Computed values

1. CaLaSe2 (space group I41/amd), (001) surface, 14.8 Å film: HISS computed energy band gap 0.00 eV
2. Pb₆SeTe₅ (space group Pmmm), neutral missing Pb atom (site 2 of 4), 24-atom supercell, referenced to the pure elements: PET-MAD-S 1.6 (machine-learned potential) E_form 1.35 eV
3. copper iridium sulfide (CuIrS₂) (space group R3̄m), (112̄0) slab, 10.7 Å thick: r2SCAN+SOC E_vac − E_VBM 5.29 eV
4. tungsten molybdenum sulfide (W₂MoS₆) (space group Cm): r2SCAN+D3(BJ) average volume per atom 17.9 Å³ per atom
5. BaSr₅S₂Te₂Se₂ (space group Pm): SevenNet-0 (machine-learned potential) bulk modulus K 38 GPa
6. intermetallic La₂Pt₃Zn₂ (space group P2₁/m), neutral missing La atom (12-fold site), 28-site supercell: r2SCAN electronic density of states near the Fermi level (within about 0.4 eV) 0.414 states/eV per atom
7. wurtz-stannite Ag₂CdSiS₄, Bi on the Si site, 1/4 substitution: PBEsol energy of substitution 2.57 eV
8. copper germanide (Cu₄Ge) (space group P4/nbm): PBEsol bulk modulus K 132 GPa
9. strontium chromium oxide (Sr₃Cr₂O₈) (space group C2): SOGGA magnetization M 0.15 Bohr magnetons per atom; vs expt.: Sr3Cr2O8 (monoclinic, orbitally ordered, C2/c): saturation moment per atom = 0.1515 μB (single crystal, in a saturating field, 1.5 K, pulsed high-field magnetisation)
10. intermetallic Pd₄Au₄Bi (space group I4/mmm): PET-OMAD-S (machine-learned potential) E_form -0.13 eV/atom
11. lanthanum manganese selenide (LaMn₄Se₈) (space group R3̄m), neutral missing Se atom (site 1 of 2), 26-atom supercell, referenced to the pure elements: PBEsol E_form 1.67 eV
12. cadmium mercury telluride (Cd₂HgTe₃) (space group Pmn2₁): SevenNet-l3i5 (machine-learned potential) average volume per atom 36.6 Å³ per atom
13. silver gallium telluride (AgGaTe₂) (space group P2₁/c), (010) slab, 8.2 Å thick: r2SCAN electron affinity (EA) 3.92 eV
14. Sr₂Bi₂O₂Te₃ (space group C2/m): r2SCAN (remark: doubtful) average electron effective mass 0.34 m0
15. cadmium tantalum niobium oxide (CdTaNbO₆) (space group Cm): PBEsol static dielectric constant κ 16.2
16. titanium palladium silicide (TiPdSi) (space group Pnma), Bi on the Ti site, 1/8 substitution: PBEsol computed ε(lowest unoccupied) − ε(highest occupied) 0.000 eV
17. intermetallic Mg₈Ag₂In (space group Imm2): PBEsol E_form -0.10 eV/atom
18. La₃LuTe₂SeS (space group Pm): r2SCAN average volume per atom 28.9 Å³ per atom
19. ordered CdS₀.₃₇₅Se₀.₆₂₅ (space group P3m1): PBEsol computed largest eigenvalue gap in the neighborhood of the Fermi level 0.612 eV, computed ε(lowest unoccupied) − ε(highest occupied) 0.612 eV
20. SrRu2O6 (space group P-31m), Re substituting for Ru, 1 in 6: r2SCAN (remark: doubtful: the cells may be in different spin or electronic states, so their differences needn't come from the stated change) energy of substitution -4.44 eV
21. intermetallic La₃Zn₂ (space group I4/mmm), (110) slab, 7.9 Å thick: vdW-DF3-opt2 computed energy band gap 0.00 eV
22. calcium zinc phosphide (CaZn₂P₂) (space group P3̄m1), (101̄1) slab, 12.3 Å thick: HSE06@PBE electron affinity (EA) 3.47 eV
23. nickel silver copper germanide (NiAgCu₁₂Ge₂) (space group Imm2): PBEsol average volume per atom 12.0 Å³ per atom
24. ZrTiCSe (space group P6̄m2): r2SCAN lattice parameter a 3.381 angstrom, c-axis length 12.10 angstrom
25. HfZrSnS₂Te₃Se (space group Cm): rVV10 mass per unit volume 5.806 g/cm³, mean distance to the closest neighbouring atom 2.702 angstrom, lattice parameter a 14.71 angstrom, lattice parameter b 3.869 angstrom, c-axis length 9.462 angstrom, lattice parameter β (conventional cell) 103.8 deg
26. Ca2Zn3 (space group Immm), (100) surface, 6.6 Å film: r2SCAN surface formation energy 0.86 J m-2
27. intermetallic TiGaAl (space group I4₁/amd), neutral Ti antisite on the Ga site, 24-atom supercell, referenced to the pure elements: PBEsol E_form 0.50 eV
28. TaWCo4 (space group P-3m1): PBEsol+DMFT largest lasting magnetic moment of any d shell in the paramagnetic regime 0.297 Bohr magnetons, maximum equal-time d-shell moment 1.494 Bohr magnetons, quasi-particle mass in units of the bare band mass 1.352
29. intermetallic Y₂Ir₃Rh (space group R3̄m), neutral missing Ir atom, 24-site supercell: r2SCAN electronic density of states near the Fermi level (within about 0.4 eV) 0.671 states/eV per atom
30. ordered In₀.₅Ga₀.₅P₀.₂₅Sb₀.₇₅ (space group R3̄m): PET-OMAD-S (machine-learned potential) average volume per atom 23.4 Å³ per atom
31. intermetallic MgScRhPt (space group F4̄3m), neutral missing Pt atom, 32-site supercell: v2-sregTM electronic density of states near the Fermi level (within about 0.4 eV) 0.454 states/eV per atom
32. iridium oxide (IrO₃) (space group R3̄c): MS-PBEl electronic density of states near the Fermi level (within about 0.2 eV) 0.446 states/eV per atom